First-principles data

HSE06 hybrid DFT run on KP2S6Sb (space group P21, No. 4) finished: theoretical least direct gap = 3.17 eV; vs measured: band gap = 2.9 eV (powder, 295 K, UV-vis diffuse reflectance)
HSE06 hybrid DFT run on As2OSr4 (space group I4/mmm, No. 139) finished: theoretical least direct gap = 1.90 eV
HSE06 hybrid DFT run on MgO3Zr (space group R3c, No. 161) finished: theoretical least direct gap = 6.46 eV
r2SCAN+U run on Mn2In2O7 (space group Fd-3m) finished: theoretical least direct gap = 2.15 eV
HSE06 hybrid DFT run on O6Sr2TeZn (space group C2/m, No. 12) finished: theoretical least direct gap = 3.51 eV, theoretical band gap with spin-orbit coupling = 3.52 eV; vs measured: band gap = 4.14 eV (powder, 298 K, diffuse reflectance)
HSE06 hybrid DFT run on Gd2O4Sr (space group Pnma, No. 62) finished: theoretical least direct gap = 5.10 eV, density = 7.28 g/cm³, energy above competing phases = 15 meV/atom
HSE06 hybrid DFT run on TlYSe2 (space group R-3m) finished: theoretical least direct gap = 2.58 eV
HSE06 hybrid DFT run on full-Heusler Fe2SiTi finished: theoretical least direct gap = 2.11 eV; vs measured: Fe2SiTi (full Heusler L2_1, Fm-3m): band gap = 0.4 eV (film, 300 K, optical absorption)
HSE06 hybrid DFT run on F7KSc2 (space group Cmmm, No. 65) finished: theoretical least direct gap = 8.38 eV
HSE06 hybrid DFT run on BRb3S3 (space group P21/c, No. 14) finished: theoretical least direct gap = 3.74 eV
HSE06+D3 run on chalcopyrite GeSb2Zn (space group I-42d, No. 122) finished: theoretical least direct gap = 0.79 eV, density = 5.81 g/cm³, energy above competing phases = 35 meV/atom
HSE06 hybrid DFT run on ordered PtSe0.25S0.75 (space group P-4m2, No. 115) finished: theoretical least direct gap = 1.56 eV, theoretical band gap with spin-orbit coupling = 1.47 eV